Computed values

| Crystal | Space group | observed | Theory | Remark | Formation energy from the elements [eV/atom] |
|---|---|---|---|---|---|
| Pt7Sb | #225 | - | PET-OMat-S (machine-learned potential) | - | -0.12 |
| CuHgI4 | P-4m2 | - | PBE+D3(BJ) | - | -0.45 |
| SiC | P63/mmc | SiC (phase not stated): formation enthalpy = -15 kcal/mol (298 K) | PW91 | - | 0.58 |
| ordered Cd0.2Zn0.8Se | #119 | - | PBE+D3(BJ) | doubtful: it includes the strain energy of another functional's geometry | -0.64 |
| ordered Hf0.5Ti0.5Si | #47 | - | PBEsol | - | -0.56 |
| Ni4Ge8Si | #88 | - | PBE | - | 0.02 |
| Ta2FeScO8 | #44 | - | PBE | - | -2.65 |
| NiCoFe2 | #166 | - | r2SCAN | doubtful: it includes the strain energy of another functional's geometry | 0.03 |
| scandium oxide (Sc2O3) | #12 | Sc2O3 (cubic, Ia-3): formation enthalpy = -1909 kJ/mol, or -3.957 eV/atom | PBE | doubtful: it includes the strain energy of another functional's geometry | -3.58 |
| Cu2MnF8 | P21/c | - | PBE+U | - | -2.09 |
| VLi4H4 | #87 | - | PBEsol | not the ground state | -0.18 |
| InGa2Al3As6 | Cm | - | PBEsol+D3(BJ) | doubtful: it includes the strain energy of another functional's geometry | -0.28 |
| PbHgS2 | R3m | - | LDA | doubtful: it includes the strain energy of another functional's geometry | -0.31 |
| WTaSe4 | #187 | - | rev-vdW-DF2 | - | -0.67 |
| ordered Si1.5Ge0.5C | #8 | - | PBE | doubtful: it includes the strain energy of another functional's geometry | 0.50 |
| CrMoN2 | Cc | - | PBE | doubtful | -0.44 |
| CuAl2-type Ta2Ni | I4/mcm | - | PET-OMat-S (machine-learned potential) | - | -0.24 |
| Au2InSn | P4/mmm | - | r2SCAN+rVV10 | doubtful: it includes the strain energy of another functional's geometry | -0.03 |
| c-boron nitride | - | formation enthalpy = -266.9 kJ/mol (powder, 298.15 K, fluorine bomb calorimetry) | rev-vdW-DF2 | - | -1.37 |
| LiTaO3 | Pnma | LiTaO3 (rhombohedral, R3c): formation enthalpy = -1416 kJ/mol (powder, 298 K, oxide melt solution calorimetry with thermochemical cycle) | PBE | doubtful: it includes the strain energy of another functional's geometry | -2.60 |
| ordered Sc0.25Al0.75N | #221 | - | LDA | doubtful: it includes the strain energy of another functional's geometry | -1.63 |
| HgGeSb2 | #160 | - | r2SCAN+SOC | doubtful: it includes the strain energy of another functional's geometry | 0.12 |
| LaCu4Al8 | I4/mmm | - | r2SCAN | - | -0.34 |
| SnSi2Ge3 | #9 | - | PBEsol | doubtful: it includes the strain energy of another functional's geometry | 0.05 |